Calculated properties

Q: What does G0W0 with the Bethe-Salpeter equation (from r2SCAN) give for wolframite-type MgWO4 (P2/c)?
A: The calculated G0W0+BSE optical gap is 4.33 eV, the lowest direct exciton energy (G0W0+BSE) is 4.36 eV and the calculated Eb of the optical-gap exciton is 1.08 eV.
When it is measured, the band gap is 4.95 eV (77 K, excitation threshold of thermally stimulated luminescence).

Task: estimate the HSE06 with spin-orbit coupling where it matters, over all directions result for the barium zinc oxide BaZn₂O₃ (Immm).
Answer: electron effective mass m* 0.34 m0